Simulation summary

Q: What does DFT (LDA) give for Pb3SnI8 (space group P2/m, no. 10) (remark: doubtful: it includes the strain energy of another functional's geometry)?
A: The heat of formation is -0.91 eV/atom.

Task: estimate the RPBE result for TiNbSi4(010) (space group Amm2, no. 38) (3.5 Å thick).
Answer: workfunction 4.54 eV

Task: estimate the DFT-PBE result for a neutral interstitial oxygen atom (O_i) in TaSe2 (space group P63/mmc, no. 194) (calculated in a cell of 24 atoms).
Answer: average DOS within approximately ±0.4 eV of the Fermi level 0.485 states/eV per atom

Q: What does DFT-r2SCAN give for Al2O3(11-20) (space group R3m, no. 160) (6.0 Å thick)?
A: The CBM depth below vacuum is 2.09 eV.
Measurements on Al2O3 (phase not stated) find an electron affinity of 1 eV.

Q: What does LAK give for an atomically thin sheet of ZrSn2PtSe8 (space group P2/m, no. 10) (1 ML)?
A: The CBM depth below vacuum is 5.31 eV.

Task: estimate the DFT-r2SCAN result for a (11-20) thin film of ScB2 (roughly 11 Å in thickness, outermost Sc sites occupied by Hf).
Answer: average DOS within approximately ±0.2 eV of the Fermi level 0.393 states/eV per atom

Task: estimate the DFT-PBE result for the (010) surface of CoPtNi (space group Imm2) (3.6 Å film).
Answer: workfunction 4.91 eV

Q: What does revPBE give for a sheet of MoW3S4Se4 (remark: doubtful)?
A: The CBM depth below vacuum is 3.89 eV.

Q: What does DFT-PBEsol give for Cs3SnPb2Br9 (space group P-3m1, no. 164) (remark: doubtful: the cell and its end members may not have kept one structure)?
A: The energy relative to the composition-weighted average of CsPbBr3 and CsSnBr3 in their Pm-3m forms is 0.782 meV/atom.

Task: estimate the DFT (LDA) result for a (001) thin film of SrS (roughly 9 Å in thickness, outermost Sr sites occupied by Pb).
Answer: ionization potential (IP) 4.73 eV

Q: What does DFT-PBE give for ordered PtGe0.5Si0.5 (space group Pmn21, no. 31)?
A: The heat of formation is -0.55 eV/atom.

Q: What does DFT-PBE give for a (001) film of TiSi2 (about 8 Å thick)?
A: The workfunction is 3.79 eV.

Q: What does DFT-PBE give for the (110) surface of Co2FeAl (space group P4/mmm) (4.0 Å film)?
A: The mean NN distance is 2.401 Å, the film thickness measured between the outermost atomic centers is 2.450 Å and the minimum atomic pair distance r_min is 2.362 Å.

Task: estimate the PET-OMat-S (machine-learned potential) result for ordered Cd0.5Zn0.5Sb2(110) (space group F222, no. 22) (9.2 Å thick).
Answer: surface formation energy 0.35 J m⁻²

Q: What does PBE+D3(BJ) give for NbWS4 (space group R3m, no. 160)?
A: The average DOS within approximately ±0.4 eV of the Fermi level is 0.358 states/eV per atom.

Task: estimate the r2SCAN+rVV10 result for eta-AuSn4(001) (space group Ccce, no. 68) (6.6 Å thick) (remark: doubtful: it includes the strain energy of another functional's geometry).
Answer: surface formation energy 0.57 J m⁻²

Q: What does DFT-r2SCAN give for LaB6(110) (space group Pm-3m, no. 221) (8.8 Å thick)?
A: The average DOS within approximately ±0.2 eV of the Fermi level is 0.290 states/eV per atom.

Task: estimate the MACE-MPA-0 (machine-learned potential) result for an atomically thin sheet of ordered W0.5Mo0.5Te2 (space group Pmn21, no. 31) (1 ML) (remark: doubtful: it includes the strain energy of another functional's geometry).
Answer: heat of formation -0.20 eV/atom

Task: estimate the PBE+D3(BJ) result for LaBiO2I2 (space group P4mm, no. 99).
Answer: heat of formation -2.06 eV/atom

Task: estimate the DFT-PBE result for PbSiGeC (space group I212121).
Answer: average DOS within approximately ±0.4 eV of the Fermi level 0.101 states/eV per atom

Q: What does DFT-r2SCAN give for SnSi2 (space group I-4m2, no. 119)?
A: The calculated band gap Eg is 0.42 eV.

Q: What does WC give for VW3(010) (space group Cmmm, no. 65) (8.9 Å thick)?
A: The average DOS within approximately ±0.2 eV of the Fermi level is 0.797 states/eV per atom.

Q: What does PET-OMat-S (machine-learned potential) give for Sr2SnSbP2 (space group P4mm, no. 99)?
A: The single-crystal elastic constant C44 is 14.82 GPa.

Q: What does DFT-r2SCAN give for D0a Cu3Al(100) (6.3 Å thick)?
A: The workfunction is 4.83 eV.

Task: estimate the DFT-PBE result for the (010) surface of Nb2AsP (space group Imm2) (3.4 Å film).
Answer: ionization potential (IP) 4.86 eV

Q: What does HSE06@PBE give for wurtzite GaP(11-20) (space group P63mc, no. 186) (9.6 Å thick)?
A: The calculated smallest direct gap is 2.589 eV.
Experimentally, GaP (P63mc) has a band gap of 2.19 eV (nanostructure, film, 10 K, photoluminescence excitation).

Task: estimate the DFT-PBE result for Pb4S3Se (space group R-3m).
Answer: volume per atom 27.7 Å³/atom

Task: estimate the DFT-PBEsol result for the (100) surface of Ni2GeSi (space group Pmn21) (10.1 Å film).
Answer: surface formation energy 1.90 J m⁻²

Q: What does DFT-PBEsol give for a neutral C vacancy in Zr3CN2 (space group P-3m1) (24-atom cell)?
A: The average DOS within approximately ±0.4 eV of the Fermi level is 0.302 states/eV per atom.

Q: What does WC give for the (11-20) surface of 3R-CaSi2 (space group R-3m) (9.5 Å film) (remark: doubtful: it includes the strain energy of another functional's geometry)?
A: The surface formation energy is 1.16 J m⁻².

Task: estimate the DFT-r2SCAN result for bismuth incorporated on the molybdenum sublattice (BiMo) (next to 4 S and 2 Se) in a sheet of MoSSe (Bi doping level: 8.33%).
Answer: thickness between the outermost atoms 3.381 Å, average nearest-neighbor distance at the 6-coordinate dopant site 2.754 Å and relative change in area per atom 5.042 %

Task: estimate the revPBE result for Mn2CoNiAl2Si2 (space group P-4m2, no. 115).
Answer: average DOS within approximately ±0.4 eV of the Fermi level 0.441 states/eV per atom